[PBE] AlSb, +1.6% strain applied along the [110] axis: lowest zone-center optical phonon frequency (negative if imaginary) = 300.1 1/cm
[HSE06@PBE] TaO2H (space group P4/mmm), in the unit cell of TaO2F: theoretical energy gap = 2.93 eV
[optB88-vdW] Sn3TiS4Te4 (space group C2/m): density of states N(E) averaged over approximately E_F ± 0.4 eV = 0.415 states/eV per atom
[optB88-vdW] ordered Mg0.75Zn0.25O (space group Cmmm): bulk modulus B_0 = 152 GPa
[PBEsol] ZrSSe, two-dimensional crystal (remark: without LO-TO splitting): highest-frequency Γ mode without LO–TO splitting = 332 1/cm
[TPSS] ZrHfGe2O8 (space group P2): hole eff. mass (directional harmonic avg.) = 1.587 m_0
[PBE] Fe2CaSrO6 (space group P4/mmm): atomic volume = 11.1 A^3/atom
[SevenNet-l3i5 (machine-learned potential)] Nb5C6 (space group P63/mcm): single-crystal elastic constant C44 = 112.3 GPa
[PET-OMAD-S (machine-learned potential)] ZrTaSiGe (space group Pmmm) (remark: without LO-TO splitting): highest-frequency Γ mode without LO–TO splitting = 352 1/cm
[rev-vdW-DF2] PbSnO2 (space group Cmc21), under biaxial strain of +3% in the (001) plane: longest Pb–X distance (X = first-shell neighbor) = 2.573 Å, lattice strain perpendicular to the (001) planes = -2.545 %
[r2SCAN] Sn2SO5 (space group C2/m), in the unit cell of Pb2SO5 (remark: doubtful: the result may have an error that comes from the set-up or the analysis): Sn-site bond distance averaged over the first neighbor shell = 2.421 Å
[EAM (force field)] Pt8CoFe3 (space group P2/m) (remark: not the ground state): atomic volume = 13.6 A^3/atom
[WC] TiVO4 (space group P21/c), +1.5% biaxial strain in the (001) plane (remark: doubtful): density of states N(E) averaged over approximately E_F ± 0.4 eV = 0.416 states/eV per atom, degree of spin polarisation around E_F = 79.79 %
[PBEsol] ScAl2Sb3 (space group P-6m2): atomic volume = 23.7 A^3/atom
[PBEsol] CuSr2O3 (space group Immm), under biaxial strain of +0.5% in the (001) plane: unit-cell parameter a = 3.512 Å, b-axis length = 3.936 Å, c-axis lattice parameter = 12.48 Å, density = 5.522 g cm⁻³, avg. NN distance r_NN = 2.118 Å, smallest first-neighbour distance of strontium = 2.479 Å [experiment: CuSr2O3 (Immm): a = 3.503, b = 3.916, c = 12.716 Å (diffraction, on the paper's own axes)]
[GFN1-xTB (tight binding)] TiSi4C5 (space group I-4m2): bulk modulus B_0 = 188 GPa
[GFN1-xTB (tight binding)] zinc blende Si0.5Ge0.5: atomic volume = 23.1 A^3/atom
[PBE] RhNi2Zn2C2 (space group Pbam): unit-cell parameter a = 6.787 Å, b-axis length = 8.711 Å, c-axis lattice parameter = 2.820 Å
[PET-OMat-S (machine-learned potential)] SnPbSSe (space group Pmm2), -3% strain applied along the [001] axis: atomic volume = 27.9 A^3/atom
[rSCAN] Zn2ScSe3F (space group P-6m2): theoretical E_g (direct) = 1.600 eV
[PBE] Al2YLaO6 (space group R32), (0001)-plane biaxial strain: +1%, cell clamped out of plane: total energy per atom referenced to zero strain = 2.896 meV per atom, direction-averaged in-plane stress σ_ip (positive for tension) = 4.614 GPa
[PBE] fluorite-type In2Au: density of states N(E) averaged over approximately E_F ± 0.2 eV = 0.351 states/eV per atom, avg. Fermi velocity v_F = 11.56 10⁵ m/s, modulus of rigidity (Hill average) = 16.68 GPa, Hill-averaged Young's modulus = 45.40 GPa, single-crystal elastic constant C11 = 75.91 GPa, single-crystal elastic constant C12 = 43.87 GPa
[PBE] Y6Co2Sn (space group Immm): atomic volume = 25.3 A^3/atom
[PBE] Hf2ZrBa3O9 (space group Cmmm) (remark: doubtful): hole eff. mass (directional harmonic avg.) = 1.247 m_0